{"formula": "Si3C", "sg": "P3m1", "case": "+2.4% biaxial strain in the (0001) plane, other dimensions held", "xc": "PBEsol", "N(E) within ~0.4 eV of EF [states/eV per atom]": 0.187, "strain energy per atom [meV atom⁻¹]": 10.28, "average in-plane stress (tensile positive) [GPa]": 5.187}
{"formula": "CoNiO4", "case": "nanosheet, uniaxial ε = -1% along the shortest lattice translation", "xc": "HSE06", "largest on-site spin moment [Bohr magnetons]": 1.005}
{"formula": "CdBr2", "case": "nanosheet, constrained to the HgBr2 lattice", "xc": "HSE06@PBE", "electron affinity (EA) [eV]": 3.77}
{"formula": "FePt", "sg": "R-3m", "case": "spins alternating (0001) planes", "xc": "PBEsol", "average volume per atom [A^3/atom]": 13.4, "measured": "FePt (P4/mmm): volume = 13.80 Å³/atom (diffraction)"}
{"formula": "ZrNb3Si2Ge2", "sg": "Pmm2", "case": "at 12 GPa", "xc": "PBE", "N(E) within ~0.2 eV of EF [states/eV per atom]": 0.493}
{"formula": "Ni3Ag3Sn2", "sg": "Pmm2, #25", "case": "constrained to the Ni3Pd3Sn2 lattice", "xc": "PBE", "N(E) within ~0.2 eV of EF [states/eV per atom]": 0.544}
{"formula": "ordered PbSe0.5Te0.5", "sg": "Pm, #6", "xc": "r²SCAN", "average volume per atom [A^3/atom]": 32.3}
{"formula": "NbWSe3Te", "sg": "P3m1", "xc": "r²SCAN+rVV10", "average volume per atom [A^3/atom]": 22.7}
{"formula": "VMoO5", "sg": "P4/n", "xc": "HSE06", "total magnetic moment per atom [μ_B/atom]": 0.14}
{"formula": "PbZnTe2", "case": "nanosheet", "xc": "PBE0@PBE", "valence band maximum below the vacuum level [eV]": 6.14}
{"formula": "InSbS4", "sg": "Cmmm, #65", "case": "constrained to the InSbSe4 lattice", "xc": "r²SCAN", "remark": "doubtful", "N(E) within ~0.2 eV of EF [states/eV per atom]": 0.389}
{"formula": "ordered AlAs0.75P0.25", "sg": "P-43m, #215", "xc": "PBE", "remark": "without LO-TO splitting", "maximum zone-center phonon frequency (no LO-TO splitting) [cm-1]": 386}
{"formula": "α-Cs3Sb2Cl9", "sg": "P321, #150", "case": "at 6 gigapascals", "xc": "PBEsol", "lattice constant a [Å]": 6.931, "c-axis length [Å]": 8.673, "ρ [g/cm³]": 4.424, "average nearest-neighbour interatomic distance [Å]": 2.724, "minimum first-shell coordination distance d_min of Cl [Å]": 2.473, "first-shell Cl bond distance (max.) [Å]": 2.651, "measured": "Cs3Sb2Cl9 (P321) at ambient pressure: a = 7.633, c = 9.345 Å (diffraction)"}
{"formula": "Nb4N5", "sg": "I4/m", "xc": "PET-OMat-S (machine-learned potential)", "average volume per atom [A^3/atom]": 11.5, "measured": "volume = 11.28 Å³/atom (diffraction)"}
{"formula": "ordered Ba0.5Ca0.5SnO3", "sg": "P4/mmm, #123", "xc": "MACE-MPA-0+D3(BJ) (machine-learned potential)", "remark": "without LO-TO splitting", "maximum zone-center phonon frequency (no LO-TO splitting) [cm-1]": 774}
{"formula": "FeNiB", "sg": "Fmmm", "case": "-0.5% biaxial strain in the (100) plane", "xc": "MACE-MPA-0 (machine-learned potential)", "strain energy per atom [meV atom⁻¹]": 0.654, "average in-plane stress (tensile positive) [GPa]": -2.373}